First-principles data

[DFT-PBEsol] Sr6PtAg in Amm2: formation energy = -0.3 eV/atom
[AM05] Mn2AlPb intermetallic in I4mm, no. 107 (remark: doubtful: it includes the strain energy of another functional's geometry): formation energy = 0.2 eV/atom
[DFT-r2SCAN] GeSi5C6 in P-4m2: formation energy = -0.2 eV/atom
[PET-OMAD-S (machine-learned potential)] InAl4SbAs4 in R3m: formation energy = -0.3 eV/atom
[MACE-MPA-0 (machine-learned potential)] BeCdZn2Se4 in R3m: formation energy = -0.7 eV/atom
[r2SCAN+SOC] Pd4ZnCuAl2 in Cmmm: formation energy = -0.7 eV/atom
[DFT-PBEsol] BaSrFe2N6 (barium strontium iron nitride) in Fm-3m, no. 225: formation energy = 0.3 eV/atom
[RPA@r2SCAN] BaSi2 (barium silicide) in P63mc, no. 186: formation energy = -0.3 eV/atom [experimental value: BaSi2 (Pnma): formation enthalpy -140 kJ/mol (powder, Knudsen effusion vapour pressures)]
[DFT (LDA)] HfRh2Ni intermetallic in P4/mmm, no. 123: formation energy = -0.7 eV/atom
[DFT (LDA)] O2SSrZr in P4mm, no. 99: formation energy = -3.2 eV/atom
[DFT-r2SCAN] FrK3I4 (francium potassium iodide) in Cmmm, no. 65: formation energy = -1.8 eV/atom
[PET-MAD-S 1.6 (machine-learned potential)] CdCl6KRbSn in R3, no. 146: formation energy = -1.7 eV/atom
[MACE-MPA-0 (machine-learned potential)] Li2AuInCl6 (lithium gold indium chloride) in R3, no. 146: formation energy = -1.3 eV/atom
[DFT (LDA)] KHgBiBr3Cl3 in P1 (remark: doubtful: it includes the strain energy of another functional's geometry): formation energy = -1.2 eV/atom
[MS1] Zr2TiCu in P4/mmm: formation energy = -0.1 eV/atom
[PET-OMat-S (machine-learned potential)] TaNb2Mo3 in Cmmm: formation energy = -0.1 eV/atom